Calculated properties

- antimony(V) oxide [C2/c]: r2SCAN (remark: without LO-TO splitting) highest optical phonon frequency at Γ 862 cm-1
- orthorhombic copper monosulfide: r2SCAN free-carrier plasma frequency 3.4 eV, vF,rms 0.52 ×10⁶ m/s, logarithmic average phonon frequency ω_log 8.7 meV, coupling-weighted RMS phonon energy 18 meV, electron-phonon coupling constant λ times mean square phonon energy 120 meV², phonon energy ħω where cumulative λ(ω) reaches λ/2 6.6 meV [lab value: CuS (P63/mmc): plasma energy = 4.02 eV (nanostructure, Drude fit)]
- LaCuSe2 [P21/c]: r2SCAN+rVV10 La-projected mean phonon frequency 97 cm-1, Cu-projected mean phonon frequency 122 cm-1, Se-projected mean phonon frequency 140 cm-1
- Hf2V3Ni [R-3m]: PBEsol + SOC superconducting Tc for a Coulomb pseudopotential of 0.10 3.1 K, superconducting Tc for a Coulomb pseudopotential of 0.16 1.1 K
- KLi4NbO5 [P-1]: HSE06 optical permittivity ε_opt 3.13, index of refraction 1.77, optical birefringence 0.066, R (below Eg) 0.077, αel 11.8 Å³ per formula unit
- NH3 [P213]: r2SCAN+rVV10 √⟨u²⟩ per Cartesian component for N at 298 K 0.186 Å, √⟨u²⟩ per Cartesian component for H at 298 K 0.245 Å
- HgZn2Se3 [Cc]: r2SCAN and r2SCAN+rVV10 (remark: signs depend on the cell's orientation) linear electrooptic coefficient r33 (electronic only) -4.45 pm/V, linear electrooptic coefficient r21 (electronic only) -3.14 pm/V, linear electrooptic coefficient r62 (electronic only) -3.16 pm/V, linear electrooptic coefficient r23 (electronic only) 2.23 pm/V, linear electrooptic coefficient r11 (electronic only) 3.26 pm/V, linear electrooptic coefficient r51 (electronic only) 2.19 pm/V
- CuAlTeS [Cc], calculated at 300 K: r2SCAN median heat-carrier MFP 200 nm, v_median of heat-carrying phonons 2.5 km s⁻¹, median lifetime of heat-carrying phonons 68 ps